Calculated properties

| formula | symmetry | functional | V/N [Å³/atom] | expt. |
|---|---|---|---|---|
| triclinic CdHgV2O6 | P1 | rev-vdW-DF2 | 15.3 | - |
| monoclinic Ag5Cu3 | C2/m | r2SCAN | 15.1 | - |
| monoclinic Sr2SnTe3 | C2/c | HSE06 | 36.3 | - |
| triclinic AgGeSiP3 | P1 | HISS | 19.8 | - |
| rhombohedral Sc2SiSe | R-3m | r2SCAN | 20.6 | - |
| orthorhombic BaInGaO4 | Imma | PBEsol | 14.6 | - |
| cubic Cs2NbI6 | Fm-3m | PBEsol | 40.6 | - |
| In6As5P | P31m | PBEsol | 27.8 | - |
| orthorhombic ZnCPN | Fdd2 | PET-OMAD-S (machine-learned potential) | 17.7 | - |
| cubic V | Pm-3n | PBEsol | 13.2 | V (Im-3m): volume 13.88 Å³/atom (diffraction) |
| orthorhombic RaAg2SiS4 | I222 | MS-B86bl | 25.3 | - |
| β-Hf | - | PET-OMat-S (machine-learned potential) | 22.2 | Hf (P63/mmc): volume 22.35 Å³/atom (diffraction) |
| TiNb2Cu12 | I4/m | r2SCAN | 12.7 | - |
| monoclinic Sb2AsTeS | C2/m | r2SCAN+D3(BJ) | 27.7 | - |
| cubic ZnCuCr4Se8 | F-43m | PET-OMat-S (machine-learned potential) | 20.7 | - |
| Pb2SnMgTeS3 | P-1 | PET-OMAD-S (machine-learned potential) | 25.1 | - |
| orthorhombic Cs4CdHgTe4 | I222 | PBEsol | 44.4 | - |
| rhombohedral MgHfO3 | R-3 | SevenNet-l3i5 (machine-learned potential) | 11.7 | - |
| In4NP3 | P3m1 | PBEsol | 22.8 | - |
| monoclinic HfW3C4 | C2/m | MACE-MPA-0 (machine-learned potential) | 10.9 | - |
| trigonal AsS2 | P-3m1 | r2SCAN+D3(BJ) | 19.8 | - |
| orthorhombic PbInGaO4 | Imma | r2SCAN | 13.8 | - |
| rhombohedral La2SbSe | R-3m | PBEsol | 30.4 | - |
| triclinic Mg2Zn4S5Se | P1 | MACE-MPA-0 (machine-learned potential) | 21.8 | - |